DFT results

| Formula | Space group | System | Theory | Result | experiment |
|---|---|---|---|---|---|
| BaBi2Sb (barium bismuth antimonide) | P4/mmm, No. 123 | wavelength: 633, thickness: 10 | PBEsol, from the optical spectrum | free-carrier plasma frequency ω_p 6.32 eV | - |
| AgRhS2 | R-3m | - | r²SCAN | calculated E_g^dir 1.19 eV | - |
| Ca3Mg2Au2Te2 (calcium magnesium gold telluride) | R-3m, No. 166 | - | r2SCAN+rVV10 | ρ 5.46 g/cm^3; formation energy ΔE_cp relative to the most competing phases 113 meV per atom; E_coh per atom 3.64 eV per atom; DOS at the Fermi level 0.13 per eV per atom | - |
| KPt6B4 | P-3m1 | - | r²SCAN | heat of formation -0.27 eV per atom | - |
| platinum dibismuthide (PtBi2) | P-3m1, No. 164 | - | PBEsol | ω_ln 4.6 meV; clean-limit London penetration depth 38 nm; superconducting coherence length in the clean limit 153 nm; Fermi-surface variation of the superconducting energy gap Δ 27 %; twice the first moment of the Eliashberg function α²F(ω) 55 meV² | - |
| rutile MgF2 | P42/mnm | - | r2SCAN+rVV10 | magnetic moment per atom 0.00 Bohr magnetons per atom | - |
| ScOF | R-3m | - | HSE06 | calculated E_g^dir 6.32 eV | - |
| Al2TaO4(PO4) | I-4, No. 82 | - | r2SCAN+rVV10 | magnetic moment per atom 0.00 Bohr magnetons per atom | - |
| BaGe7P12 | R-3 | - | HSE06 | calculated bandgap energy 1.62 eV | band gap 1.6 eV (powder, diffuse reflectance) |
| ThPN | P21/m, No. 11 | - | HSE06 | average volume per atom 20.0 Å3/atom | - |
| Sr3SiI2 | Immm | - | r2SCAN+rVV10 with independent particles and r2SCAN+rVV10's gap | high-frequency dielectric constant ε_∞ in the independent-particle approximation 9.43; polarization anisotropy of the absorption onset 0.52 eV | - |
| LiCo4AlO8 | F-43m | - | r²SCAN | average volume per atom 8.9 Å3/atom | - |
| intermetallic La4Ac | Cmcm, No. 63 | - | r2SCAN+rVV10 | average volume per atom 37.8 Å3/atom | - |
| LuAgSe2 (lutetium silver selenide) | P212121, No. 19 | temperature: 300, bands: hse06, carriers: electrons, doping: 19 | perturbation theory (r2SCAN) | ε_inf specified in the AMSET settings 7.9 | - |
| rocksalt zirconium monoarsenide | - | - | PBEsol | superconducting coherence length in the clean limit 104 nm; twice the first moment of the Eliashberg function α²F(ω) 192 meV²; Fermi-surface variation of the superconducting energy gap Δ 71 %; clean-limit London penetration depth 43 nm; ω_ln 13.2 meV | - |
| silver antimony telluride (AgSbTe2) | R-3m, No. 166 | - | HSE06 | average volume per atom 28.3 Å3/atom | AgSbTe2 (P4/mmm): volume 27.91 Å³/atom (293 K, diffraction) |
| RbK3BH4 | P-4m2, No. 115 | - | r²SCAN | ρ_ph(300 K) along the best-conducting direction (r2SCAN) 11.01 μΩ-cm; r2SCAN electrical resistivity anisotropy ratio (max/min) 303.25; r2SCAN electron-phonon resistivity at 77 K in the Ziman approximation 3.79 μΩ-cm; temperature coefficient of resistivity (TCR) due to electron-phonon scattering at 300 K, calculated with r2SCAN 0.34 % per K; Drude mean free time of electrons at 300 K from the r2SCAN functional 44.1 fs; Drude plasma frequency calculated with r2SCAN 2.60 eV | - |
| Na2LiNb3O9 (sodium lithium niobium oxide) | P3c1, No. 158 | - | r²SCAN | heat of formation -2.75 eV per atom | - |
| Nb3GaB5 (niobium gallium boride) | P-62m, No. 189 | - | r²SCAN | magnetic moment per atom 0.00 Bohr magnetons per atom | - |
| CsBrCl4 | P-1, No. 2 | - | r2SCAN+rVV10 | magnetic moment per atom 0.00 Bohr magnetons per atom | - |
| RbPaCl6 | F-43m | - | r²SCAN | magnetic moment per atom 0.00 Bohr magnetons per atom | - |
| delta-Ni5Ga3 | - | - | PBEsol, Reuss's bound at 300 K | B_R (300 K, PBEsol) 178.6 GPa | - |
| Ag4TeSe3S4 | P1, No. 1 | - | r²SCAN | heat of formation -0.03 eV per atom | - |
| RbBrF2 | C2/m | - | r2SCAN+rVV10 | average volume per atom 21.6 Å3/atom | - |